formula; symmetry; system; lab value; method; remark; result
antifluorite sodium sulfide; -; +1% (001) biaxial strain; -; PBE0@PBE; -; calculated smallest direct gap 4.015 eV
MgO; Fm-3m; -; highest zone-centre phonon 401 cm⁻¹ (rocksalt, powder, IR absorption); DFT (PBE); without LO-TO splitting; maximum zone-center phonon frequency (no LO-TO splitting) 373 1/cm
rock-salt silver bromide; Fm-3m, cubic; -; AgBr (phase not stated): smallest direct gap 4.44 eV (4.2 K, exciton peak plus binding energy, optical absorption); GLLB-SC; -; calculated smallest direct gap 3.245 eV
cubic InCuLi2; Fm-3m, cubic; -; -; DFT (PBE); -; K_0 44 GPa
orthorhombic ordered Ga0.8Al0.2P; Imm2, orthorhombic; (001) in-plane biaxial strain of -3.6%, no out-of-plane cell relaxation; -; revPBE+D3(BJ); doubtful: differences from other cells or methods may come from unequal k-meshes, smearings or other settings; electron effective mass 0.32 m0
SnZnO2; P4mm; -; -; PBE+D3(BJ); -; "unit cell dimension a 3.872 Å; cell length c 4.453 Å; mass density 5.373 g/cc; mean nearest-neighbor separation 2.069 Å"
rhombohedral ordered ZrCoAs0.5Sb0.5; R3m, rhombohedral; -; -; DFT (PBE); -; electron effective mass 2.02 m0
monoclinic ordered In0.25Ga0.5Al0.25P; Cm, monoclinic; at 1.5 GPa; -; PET-OMat-S (machine-learned potential); -; atomic volume 22 Å³/atom
zinc-blende beryllium sulfide; -; -; band gap 5.5 eV; GW (G0W0 from PBE); -; calculated bandgap energy 4.4 eV
tetragonal Cu4KSe3; P4/mmm, tetragonal; under uniaxial strain of +1.2% in the [100] direction; -; optB86b-vdW; -; electronic DOS in a window of about ±0.2 eV centered on the Fermi energy 0.418 states/eV per atom
germanium-II; -; -; Ge (Fd-3m): shear modulus 54.8 GPa, Young's modulus 138 GPa; DFT (PBE); -; "electronic DOS in a window of about ±0.2 eV centered on the Fermi energy 0.412 states/eV per atom; average electron speed at the Fermi level 13.28 10⁵ m/s; arithmetic mean of the Voigt and Reuss shear moduli 35.61 GPa; aggregate Young's modulus Y (VRH) 91.24 GPa; energy difference ΔE relative to the diamond-type (A4) structure 220.7 meV/atom"
hexagonal close-packed tantalum; -; -; -; DFT-LDA; without LO-TO splitting; maximum zone-center phonon frequency (no LO-TO splitting) 197 1/cm